DFT results

Within r²SCAN, K6Hg2O (Fm-3m) is found to have a lightness (L*) of 78, a color coordinate a* of -5, a CIELAB yellow-blue coordinate b* of 56 and a C* of 56.
HfRu6P4 (P-6m2) was studied in r²SCAN, where its wavelength of the dip in R(λ) equals 540 nm and its reflectivity at the dip wavelength equals 51 %.
paraelectric hexagonal yttrium manganate was studied in HSE06, where its calculated band gap equals 2.4 eV. Experimentally, YMnO3 (P63cm) has an optical gap of 1.35 eV (powder, absorption edge).
rhombohedral Fr2O6P2Ra (R-3m) was studied in r2SCAN + SOC, where its valence-band spin splitting Δv equals 0.00 meV, its spin-splitting parameter α of the valence band equals 0.00 eV Å, its SOC-induced conduction-band spin splitting equals 0.00 meV and its spin-splitting strength α in the conduction band equals 0.00 eV Å.
hexagonal Ir2La3Mg3Pt (P-62m) was studied in r²SCAN, where its average Bader charge of La equals 1.33 e, its average Bader charge of Mg equals 1.40 e, its average Bader charge of Ir equals -2.45 e and its average Bader charge of Pt equals -3.31 e.
Within r²SCAN, orthorhombic Al2IrPtSn2Y3 (Amm2) is found to have a volume per atom of 22 A^3/atom.
C7H4Ag3O5P (P21/c) was studied in r2SCAN+rVV10, where its average QTAIM atomic volume of Ag equals 17.9 Å3, its average QTAIM atomic volume of H equals 5.5 Å3, its average QTAIM atomic volume of C equals 9.9 Å3, its average QTAIM atomic volume of P equals 3.4 Å3 and its average QTAIM atomic volume of O equals 13.9 Å3.
Within r²SCAN, tetragonal In3IrSc4 (P4/mmm) is found to have an ε2^inter(3 eV) of 14 and an ε2^inter(5 eV) of 12.